First-principles data

Task: estimate the DFT-PBEsol result for SSnTe2Tl2 (space group P3m1).
Answer: energy of formation -0.23 eV/atom

Task: estimate the DFT-PBEsol result for Ga2SeTe2 (space group Imm2) (remark: doubtful).
Answer: hole mass (harmonic mean over directions) 0.288 m_e

Q: What does hybrid DFT (HSE06) give for CuNTi3 (space group P6_3/mmc)?
A: The density of states within about 0.2 eV of the Fermi level is 0.455 states/eV per atom.

Task: estimate the r2SCAN+D3(BJ) result for Re3S3SeTe2 (space group Cm).
Answer: net moment 0.11 μB/atom

Task: estimate the DFT (LDA) result for As6Bi2Sn3 (space group R3m) (remark: doubtful: it includes the strain energy of another functional's geometry).
Answer: energy of formation -0.02 eV/atom

Q: What does DFT (r2SCAN) give for paramontroseite VO2 (space group Pnma) (+3.6% shear strain between [001] and [100])?
A: The density of states within about 0.4 eV of the Fermi level is 0.415 states/eV per atom, the spin polarisation near the Fermi level is 99.93 %, the largest spin moment on one atom is 0.924 μB, the energy relative to the unstrained cell is 2.116 meV/atom and the shear stress is 1.760 GPa.

Task: estimate the DFT (LDA) result for Ga2O3 (space group Ia-3).
Answer: computed smallest direct gap 2.575 eV
Experimentally, Ga2O3 (β, C2/m) has a smallest direct gap of 4.9 eV (ARPES).

Q: What does PET-OMat-S (machine-learned potential) give for CoNbSi2 (space group P4/nmm)?
A: The shear modulus (Hill average) is 108.3 GPa, the Young's modulus (Hill average) is 267.6 GPa, the elastic constant C11 is 284.8 GPa, the elastic constant C12 is 132.0 GPa, the elastic constant C13 is 105.5 GPa and the elastic constant C33 is 266.4 GPa.

Task: estimate the DFT (r2SCAN) result for AgAl2AuSe4 (space group I-4) (cell parameters taken from AgAuGa2Se4).
Answer: mean distance to the nearest neighbour 2.469 Å and mean distance from the Al site to its 4 nearest neighbours 2.409 Å

Task: estimate the DFT (LDA) result for Hg2Pb2SeTe3 (space group R-3m) (cell parameters taken from Pb2Sn2SeTe3) (remark: doubtful).
Answer: density of states within about 0.2 eV of the Fermi level 0.283 states/eV per atom

Task: estimate the hybrid DFT (HSE06) result for Co2NiSn4 (space group R-3m).
Answer: lowest optical phonon at the zone centre (negative if imaginary) 94.91 cm⁻¹

Q: What does DFT (r2SCAN) give for Na2ScPS4 (space group P2/m)?
A: The lowest optical phonon at the zone centre (negative if imaginary) is -221.0 cm⁻¹, the mean electronic relative permittivity is 8.194 and the long-wavelength refractive index (mean over directions) is 2.862.

Task: estimate the GW (G₀W₀@PBEsol) result for thallium(I) hexafluoroarsenate (space group R-3).
Answer: computed smallest direct gap 8.791 eV

Q: What does MACE-MPA-0 (machine-learned potential) give for indium monoantimonide-IV (space group Cmcm) (+2.4% [001] uniaxial strain) (remark: doubtful: it relaxed to a cell whose proportions differ from the given one's by over 8%)?
A: The lowest optical phonon at the zone centre (negative if imaginary) is 13.26 cm⁻¹.

Q: What does PET-OMat-S (machine-learned potential) give for Hf2GaC (space group R-3m)?
A: The energy of formation is -0.77 eV/atom.

Q: What does TPSS give for hafnium indium carbide MAX phase (space group P6_3/mmc) (at a pressure of 16 GPa)?
A: The density of states within about 0.2 eV of the Fermi level is 0.244 states/eV per atom.

Q: What does DFT-PBEsol give for CoCu8 (space group I4/mmm)?
A: The net moment is 0.11 μB/atom.

Task: estimate the DFT (r2SCAN) result for Ruddlesden–Popper antiperovskite Br3Li7O2 (remark: without LO-TO splitting).
Answer: top optical phonon 597 cm-1

Q: What does r2SCAN+D3(BJ)+SOC give for Na4P2Ra (space group R-3m) ([1-100] axis strained by -3%, remaining dimensions unchanged)?
A: The energy relative to the unstrained cell is 5.489 meV/atom and the uniaxial stress, positive in tension is -2.387 GPa.

Q: What does N12 give for antifluorite dimagnesium silicide (biaxially strained by +1% in the (111) plane) (remark: without LO-TO splitting)?
A: The top optical phonon is 310 cm-1.
In experiments on unstrained Mg2Si (Fm-3m), the highest zone-centre phonon is 267 cm⁻¹ (at 300 K).

Q: What does HSE12 give for Ba5In (space group P4/mmm)?
A: The lowest optical phonon at the zone centre (negative if imaginary) is 21.53 cm⁻¹.

Q: What does DFT (LDA) give for Al2Bi3GaH3Rb3 (space group R3)?
A: The hole mass (harmonic mean over directions) is 0.086 m_e and the energy of mixing from RbGaBiH and RbAlBiH in the P3m1 structure is 1.803 meV/atom.

Q: What does DD-RSH-CAM give for AuI (space group Cmme)?
A: The computed band gap is 2.44 eV.

Q: What does DFT (r2SCAN) give for LaRhP (space group I41md) (-2.4% uniaxial strain along [110])?
A: The lattice constant a is 4.110 Å, the lattice constant c is 14.49 Å, the density is 7.407 g/cm³, the mean distance to the nearest neighbour is 2.620 Å, the shortest distance from P to its first shell of neighbours is 2.387 Å and the longest distance from P to its first shell of neighbours is 2.408 Å.
When unstrained LaRhP (I41md) is measured, a = 4.185 Å.